compound & space group & system & measured & method & remark & result \\
\hline
thallium hexafluoroarsenate & #166 & on the lattice of TlSbF6 & - & r²SCAN0 & - & calculated minimum direct band gap 7.670 eV \\
Na2ScInCl6 (sodium scandium indium chloride) & #146 & - & - & AK13 & - & hole effective mass (harmonic mean over directions) 2.815 m_e \\
ordered Sr0.5Ca0.5 & #166 & - & - & r2SCAN & - & ρ_ab (phonon-limited, 300 K) 14.70 uOhm cm; c-axis resistivity due to electron-phonon scattering at room temperature 14.54 uOhm cm; electron-phonon coupling strength λ 0.190; electron mean free path at room temperature 11.24 nm \\
N & P42/mnm & at 1 GPa & N2 (Pa-3): optical gap 8.5 eV (film, 6 K, VUV absorption) & HSE06+D3 & - & calculated minimum direct band gap 9.125 eV \\
ordered WSe0.25Te1.75 & #8 & +1.6% uniaxial strain along [001], other dimensions held & - & r²SCAN+rVV10 & - & calculated energy gap 0.82 eV \\
Bi2Sb2S3Te3 & R-3m & - & - & r²SCAN+D3(BJ) & - & lattice constant a 4.146 Å; lattice constant c 58.86 Å; calculated density 6.484 g/cm³; average nearest-neighbour interatomic distance 2.900 Å; shortest Te–neighbor distance in the first coordination shell 2.963 Å; longest center-to-vertex distance in the Te coordination polyhedron 3.144 Å \\
InSbSeTe2 & C2/m & - & - & MACE-MPA-0+D3(BJ) (machine-learned potential) & - & lowest zone-center optical phonon frequency (negative if imaginary) 37.66 cm-1 \\
LiNiBr4 (lithium nickel bromide) & #82 & - & - & HSE06 & not the ground state & calculated density 3.197 g/cm³; average nearest-neighbour interatomic distance 2.345 Å; lattice constant a 6.208 Å; lattice constant c 10.38 Å; average of the 4 shortest interatomic distances from the Ni site 2.302 Å \\
CdCN2 & R-3m & +1.5% uniaxial strain along [11-20], other dimensions held & - & mTASK & - & calculated minimum direct band gap 4.231 eV \\
MgZn5S2Se4 & Cm & -1% uniaxial strain along [001] & - & MACE-MPA-0 (machine-learned potential) & - & elastic strain energy 0.660 meV/atom; uniaxial stress (tension positive) -0.915 GPa \\
intermetallic Mo2PtNi & #25 & on the lattice of Mo2PtAg & - & LDA & - & N(E) within ~0.2 eV of E_F 0.888 states/eV per atom; average v_F 3.148 10⁵ m/s \\
ordered Sn0.5Ge0.5S2 & #112 & - & - & PET-OMat-S (machine-learned potential) & - & E_f -0.32 eV per atom \\
AlZr3Ti2 & P4/mmm & - & - & WC & - & E_f -0.10 eV per atom \\
AlB2 & P6/mmm & -1.2% uniaxial strain along [11-20] & - & HSE06 & - & V/N 8.4 Å^3/atom \\
PdAuAgIn & I-4m2 & -3.6% biaxial strain in the (100) plane & - & r²SCAN+SOC & - & N(E) within ~0.2 eV of E_F 0.335 states/eV per atom; average v_F 10.60 10⁵ m/s; elastic strain energy 18.48 meV/atom; average in-plane normal stress (+ tensile, − compressive) -5.526 GPa \\
Ba1 Cu2 Ge1 S4 & #152 & - & Ba1 Cu2 Ge1 S4 (P31): volume 21.65 Å³/atom (diffraction) & r²SCAN+D3(BJ)-ATM & - & V/N 21.3 Å^3/atom \\
Cs1 F1 I1 & #139 & on the lattice of CsBrF & - & HSE06 & - & calculated energy gap 3.42 eV \\
Ti2ZnGe3 (titanium zinc germanide) & #38 & +2% biaxial strain in the (100) plane, other dimensions held & - & PET-OMAD-S (machine-learned potential) & without LO-TO splitting & top zone-centre optical mode 290 cm-1 \\
intermetallic PdMn7 & #225 & - & - & MVS & doubtful & calculated energy gap 0.00 eV \\
ordered Sn0.25Ge0.75Se0.75Te0.25 & #6 & - & - & r²SCAN+rVV10 & - & V/N 26.0 Å^3/atom \\
As3 B1 Ga3 N1 & #8 & - & - & r²SCAN+SOC & - & E_f -0.14 eV per atom \\
Sr3Al2As4 & C2/c & -0.75% biaxial strain in the (100) plane & - & HSE06 & - & calculated energy gap 1.78 eV \\
C2F6O3 & P-1 & at 6 GPa & C2F6O3 (P-1) at ambient pressure: volume 12.73 Å³/atom (diffraction) & rVV10 & - & V/N 9.7 Å^3/atom \\
Au1 Br3 Cl1 Rb2 & #38 & - & - & MACE-MPA-0 (machine-learned potential) & - & lowest zone-center optical phonon frequency (negative if imaginary) 39.88 cm-1 \\